Simulation summary

crystal, space group, system, theory, result, measured
Ba2 Hf1 O4, Pnma, -, DFT (r2SCAN), density 5.73 g/cm³; energy above competing phases 167 meV/atom; cohesive energy 6.37 eV/atom, -
Ag2 Cd1 Ge1 Se4, I4̄, -, r2SCAN+rVV10, formation energy -0.3 eV per atom, -
Rb4Au3, I-43d, -, DFT (r2SCAN), ratio of the second-greatest to the greatest of the three principal plasma energies 1, -
As1 Ca1, P6₃/mmc, -, r2SCAN+rVV10, density 3.71 g/cm³; energy above competing phases 27 meV/atom; cohesive energy 3.90 eV/atom; states at Fermi level 0.23 per eV per atom, -
La1 Sn6 Y1, Fm3̄m, -, DFT (r2SCAN), density 7.28 g/cm³; energy above competing phases 46 meV/atom; cohesive energy 3.93 eV/atom; states at Fermi level 0.68 per eV per atom, -
Pt2 S3 Tl1, P3̄m1, -, "r2SCAN, of the electrons alone, at long wavelengths", birefringence 0.138; refractive index 3.814, -
Zn3TeO6, R3, -, hybrid DFT (HSE06), theoretical band gap 3.3 eV, -
Ba2ZrTiO6, P4mm, -, an optimally tuned hybrid (PBE-based), tuned share of exact exchange at short range 22.5 %; spread of the Wannier function that it's tuned on 1.48 Å², -
As1 Cd1 In4 Rb2, P4mm, -, DFT-PBEsol, volume 30 Å³ per atom, -
Ir1 Si1 Th1, P4/nmm, -, DFT (r2SCAN), net magnetic moment 0.3 μB per atom, -
Cl1 F13 P2 Sr2, C2, gap: G0W0, the Bethe-Salpeter equation (on r2SCAN's bands), binding energy of the lowest singlet exciton by the Bethe-Salpeter equation 1.407 eV; height of the first bright exciton above the lowest singlet 70 meV; separation of the lowest singlet from the first that isn't dark 0.000 meV; total oscillator strength of the first bright exciton 0.35 per nm³; best-polarised oscillator strength of the first bright exciton 1.0 per nm³; height of the lowest singlet exciton above the lowest triplet 122.6 meV, -
CsCl-type LiAg, -, compare: structure, RPBE, volume in RPBE 17.00 Å³ per atom; formation energy in RPBE -0.221 eV per atom, volume 15.90 Å³/atom (diffraction)
Hg4TaCl6, C2/m, -, r2SCAN+rVV10, ratio of the second-greatest to the greatest of the three principal plasma energies 0.33, -
C1 La5 Pb3, P6₃/mcm, -, DFT (r2SCAN), volume 31 Å³ per atom, -
millerite (NiS), R3m, -, DFT (r2SCAN), formation energy -0.5 eV per atom, "formation enthalpy -82 kJ/mol (millerite, 298.15 K)"
F7 Zn3, Pmmm, -, r2SCAN+rVV10, volume 13 Å³ per atom, -